DFT results

Compound, Symmetry, Theory, Remark, Result, expt.
Heusler Fe2VSi, -, r2SCAN, -, largest local moment 1.45 μB; magnetisation μ_0M 0.00 T; spin polarization ratio at the Fermi energy (absolute value) 0.0 %; magnetic energy difference ΔE = E_other − E_FM (lowest-energy other order) -92 meV per magnetic atom, -
Mn2Fe3B4, Immm, r2SCAN, -, largest local moment 2.67 μB; magnetisation μ_0M 1.76 T; spin polarization ratio at the Fermi energy (absolute value) 7 %; magnetic energy difference ΔE = E_other − E_FM (lowest-energy other order) 41 meV per magnetic atom, -
BaCrH3, "Pm-3m, No. 221", r²SCAN+rVV10, -, largest local moment 3.22 μB; magnetisation μ_0M 0.79 T; spin polarization ratio at the Fermi energy (absolute value) 3 %; magnetic energy difference ΔE = E_other − E_FM (lowest-energy other order) 132 meV per magnetic atom, -
ScCoSb, "Pnma, No. 62", r2SCAN, -, largest local moment 1.23 μB; magnetisation μ_0M 0.21 T; spin polarization ratio at the Fermi energy (absolute value) 8 %; magnetic energy difference ΔE = E_other − E_FM (lowest-energy other order) 40 meV per magnetic atom, -
FePtP4, "P21/c, No. 14", r2SCAN, -, largest local moment 1.06 μB; magnetisation μ_0M 0.00 T; spin polarization ratio at the Fermi energy (absolute value) 0.0 %; magnetic energy difference ΔE = E_other − E_FM (lowest-energy other order) -38 meV per magnetic atom, -
HfMoGe, P-62m, r2SCAN, -, largest local moment 0.50 μB; magnetisation μ_0M 0.16 T; spin polarization ratio at the Fermi energy (absolute value) 44 %; magnetic energy difference ΔE = E_other − E_FM (lowest-energy other order) 14 meV per magnetic atom, -
NiFeF6, P-1, r²SCAN+U, -, largest local moment 3.98 μB; magnetisation μ_0M 0.00 T; magnetic energy difference ΔE = E_other − E_FM (lowest-energy other order) -34 meV per magnetic atom, -
NbSeBr, "C2/m, No. 12", r²SCAN+D4, -, largest local moment 0.72 μB; magnetisation μ_0M 0.00 T; magnetic energy difference ΔE = E_other − E_FM (lowest-energy other order) -65 meV per magnetic atom, -
La2FeVO6, "P21/c, No. 14", r²SCAN+U, -, largest local moment 3.95 μB; magnetisation μ_0M 0.29 T; magnetic energy difference ΔE = E_other − E_FM (lowest-energy other order) -59 meV per magnetic atom, -
zinc blende MnSe, "F-43m, No. 216", r2SCAN, -, largest local moment 4.25 μB; magnetisation μ_0M 0.00 T; magnetic energy difference ΔE = E_other − E_FM (lowest-energy other order) -137 meV per magnetic atom, -
3R-AgCrO2, -, r²SCAN+U+rVV10, -, largest local moment 2.42 μB; magnetisation μ_0M 0.00 T; magnetic energy difference ΔE = E_other − E_FM (lowest-energy other order) -6 meV per magnetic atom, -
PaSe, "C2/m, No. 12", r2SCAN, -, largest local moment 1.12 μB; magnetisation μ_0M 0.00 T; spin polarization ratio at the Fermi energy (absolute value) 0.0 %, -
Li3FeN2, "Ibam, No. 72", r2SCAN, -, largest local moment 2.97 μB; magnetisation μ_0M 0.00 T; magnetic energy difference ΔE = E_other − E_FM (lowest-energy other order) -747 meV per magnetic atom, -
L21 Ir2MnSi, -, PBE, -, largest local moment 3.59 μB; magnetisation μ_0M 1.06 T; spin polarization ratio at the Fermi energy (absolute value) 84 %; magnetic energy difference ΔE = E_other − E_FM (lowest-energy other order) 18 meV per magnetic atom, -
Tl2InCrI6, "R-3, No. 148", r2SCAN, -, largest local moment 3.23 μB; magnetisation μ_0M 0.00 T; magnetic energy difference ΔE = E_other − E_FM (lowest-energy other order) -17 meV per magnetic atom, -
LiNbCo2, "I4/mmm, No. 139", r2SCAN, -, largest local moment 1.33 μB; magnetisation μ_0M 0.00 T; spin polarization ratio at the Fermi energy (absolute value) 0.0 %; magnetic energy difference ΔE = E_other − E_FM (lowest-energy other order) -115.4 meV per magnetic atom, -
full-Heusler Fe2TiSn, -, r2SCAN, -, largest local moment 2.19 μB; magnetisation μ_0M 0.00 T; spin polarization ratio at the Fermi energy (absolute value) 0.0 %, -
LiNi3O4, "I4/mmm, No. 139", r2SCAN, -, largest local moment 1.56 μB; magnetisation μ_0M 0.00 T; spin polarization ratio at the Fermi energy (absolute value) 0.0 %, -
YFeCo, "Imma, No. 74", r2SCAN, -, largest local moment 2.71 μB; magnetisation μ_0M 0.75 T; spin polarization ratio at the Fermi energy (absolute value) 40 %; magnetic energy difference ΔE = E_other − E_FM (lowest-energy other order) 113 meV per magnetic atom, -
CaCoSn3, "Pm-3m, No. 221", r2SCAN, -, largest local moment 0.79 μB; magnetisation μ_0M 0.07 T; spin polarization ratio at the Fermi energy (absolute value) 18 %; magnetic energy difference ΔE = E_other − E_FM (lowest-energy other order) 30 meV per magnetic atom, -
Ba2LaNi, "P-3m1, No. 164", r2SCAN, -, largest local moment 0.19 μB; magnetisation μ_0M 0.01 T; spin polarization ratio at the Fermi energy (absolute value) 5 %; magnetic energy difference ΔE = E_other − E_FM (lowest-energy other order) 81.9 meV per magnetic atom, -
Zr3Fe, "C2/m, No. 12", r2SCAN, -, largest local moment 1.71 μB; magnetisation μ_0M 0.00 T; spin polarization ratio at the Fermi energy (absolute value) 0.0 %; magnetic energy difference ΔE = E_other − E_FM (lowest-energy other order) -18 meV per magnetic atom, -
inverse Heusler Fe2CoSi, -, r2SCAN, -, largest local moment 2.81 μB; magnetisation μ_0M 1.42 T; spin polarization ratio at the Fermi energy (absolute value) 15 %; magnetic energy difference ΔE = E_other − E_FM (lowest-energy other order) 127 meV per magnetic atom, saturation moment per atom 1.248 μB (inverse Heusler Xa (Hg2CuTi type))
LiThSi, "P-62m, No. 189", r2SCAN, the magnetic order is undecided, largest local moment 0.10 μB; magnetisation μ_0M 0.05 T; spin polarization ratio at the Fermi energy (absolute value) 17 %; magnetic energy difference ΔE = E_other − E_FM (lowest-energy other order) 2 meV per magnetic atom, -